Calculated properties

Measurements on Th (Fm-3m) find a volume of 32.86 Å³/atom (diffraction). Calculations on fcc Th with DFT-PBEsol yield a V/N of 30.2 A^3/atom.